Formula & Symmetry & Case & expt. & Method & Average volume per atom [Å^3/atom] \\
\hline
Ni$_3$AuSn$_2$ & P6/mmm, no. 191 & - & - & r²SCAN & 16.6 \\
MgGa & Cmmm, no. 65 & - & MgGa (I41/a): volume 19.16 Å³/atom (diffraction) & r2SCAN-L & 18.4 \\
BaTiNb$_2$O$_8$ & P$\bar{3}$m1, no. 164 & uniaxial [11$\bar{2}$0] strain of -3% & - & rev-vdW-DF2 & 17.2 \\
Mg$_2$TaAlB$_8$ & P6/mmm, no. 191 & - & - & r2SCAN+SOC & 9.1 \\
Zr4GaO2S & P-6m2 & - & - & r²SCAN & 15.3 \\
Pb$_5$SnS$_4$Se$_2$ & P$\bar{3}$m1, no. 164 & +2.4% (11$\bar{2}$0) biaxial strain & - & r²SCAN & 28.0 \\
ordered Hg$_{0.5}$Zn$_{0.5}$Se & P$\bar{4}$m2, no. 115 & pressurized to 6 GPa & - & r²SCAN & 23.8 \\
SrNi2Si2 & I4/mmm & - & - & r²SCAN & 16.7 \\
Ti$_3$CuAl$_2$ & P3m1, no. 156 & - & - & r²SCAN & 15.9 \\
K$_2$Li$_2$ZrSe$_4$ & C2/m, no. 12 & - & - & GGA-PBEsol & 23.7 \\
CdAt2 & P-3m1 & - & - & HSE06+D3 & 39.6 \\
BeCu$_2$Br$_4$ & I$\bar{4}$2m, no. 121 & - & - & GGA-PBEsol & 22.9 \\
CuGaAl & F$\bar{4}$3m, no. 216 & - & - & vdW-DF3-opt2 & 15.7 \\
Hf$_3$TaN$_4$ & P4/mmm, no. 123 & - & - & r²SCAN & 11.3 \\
ScGaAl$_2$N$_4$ & P3m1, no. 156 & - & - & r2SCAN+D3(BJ)-ATM & 11.5 \\
InGaSTe & P$\bar{3}$m1, no. 164 & -0.5% (0001) biaxial strain & - & PET-MAD-S 1.6+D3(BJ) (machine-learned potential) & 27.8 \\
SbSBr & C2/m, no. 12 & pressurized to 8 GPa & SbSBr (Pnma) at ambient pressure: volume 26.01 Å³/atom (diffraction) & PBEsol+D3(BJ) & 21.0 \\
BaHfAs2 & R-3m & - & - & rev-vdW-DF2 & 26.9 \\
hexagonal Pd$_2$Ge & - & +2% (0001) biaxial strain & - & r²SCAN & 15.1 \\
Pd$_3$PtS$_8$ & P$\bar{3}$m1, no. 164 & - & - & r2SCAN+D3(BJ) & 17.8 \\
Al$_2$SiS & I$\bar{4}$2d, no. 122 & - & - & r²SCAN & 21.6 \\
BaSr2Zn & I4/mmm & - & - & r²SCAN & 44.2 \\
NbAs & I4$_1$md, no. 109 & -1% (110) biaxial strain & unstrained NbAs (I41md): volume 17.39 Å³/atom (diffraction) & CHGNet 0.3.0 (machine-learned potential) & 17.8 \\
Na$_2$HgSiS$_4$ & I$\bar{4}$2m, no. 121 & - & - & LDA & 23.1 \\
MgYCu$_4$ & F$\bar{4}$3m, no. 216 & - & - & MS-B86bl & 15.4 \\
Ga$_4$P$_3$N & Cm, no. 8 & - & - & GGA-PBEsol & 17.7 \\
PtAs$_2$ & C2/c, no. 15 & - & PtAs2 (Pa-3): volume 17.70 Å³/atom (diffraction) & PET-OMAD-S (machine-learned potential) & 19.9 \\
Bi$_2$STeCl$_2$ & P3m1, no. 156 & uniaxial [0001] strain of -1% & - & rVV10 & 30.8 \\
AlNbO4 & Pnc2 & +2.4% uniaxial strain along [100] & - & revPBE0 & 10.3 \\
Ta$_2$V$_3$ & Fmmm, no. 69 & - & - & r²SCAN & 15.3 \\
AlCu & P2$_1$/m, no. 11 & - & AlCu (C2/m): volume 14.03 Å³/atom (diffraction) & BEEF-vdW & 13.9 \\
Au$_4$PdIn & C2/m, no. 12 & - & - & r²SCAN & 17.5 \\